Calculated properties

GGA-PBEsol gives InCuO in Cmme a ΔHf of -0.47 eV per atom. GGA-PBE gives GeO2 in R32 a ΔHf of -1.56 eV per atom. As measured, GeO2 (phase not stated) has a formation enthalpy of -580 kJ/mol (298 K). r2SCAN meta-GGA predicts that CoVF5 in C2/c, monoclinic has a net spin moment of 0.14 Bohr magnetons per atom. r2SCAN meta-GGA predicts that rock-salt AgBr in Fm-3m (+0.5% biaxial strain in the (111) plane) has an electron effective mass of 0.22 m_e. Experiment gives unstrained AgBr (Fm-3m) an electron mass of 0.2818 m_e (cyclotron resonance). GGA-PBEsol gives a nanosheet of ordered InSe0.75S0.25 (remark: doubtful) an E_vac − E_CBM of 4.58 eV. rev-vdW-DF2 gives ordered GeS0.5Se0.5 in Pmc21, orthorhombic a volume of 22.2 A^3/atom. PBEsol+D3(BJ) gives spinel dimagnesium silicate (-2.4% uniaxial strain along [110]) a mh* (harmonic average over directions) of 1.874 m_e, an energy difference ΔE with respect to the unstrained lattice of 5.495 meV/atom and a tension-positive uniaxial stress of -7.759 GPa. DFT-LDA gives silicon dioxide (SiO2) in I-42d, tetragonal (remark: without LO-TO splitting) a highest-frequency Γ mode without LO–TO splitting of 1121 cm-1. Measurements on SiO2 (P42/mnm) find a highest zone-centre phonon of 966.2 cm⁻¹ (Raman).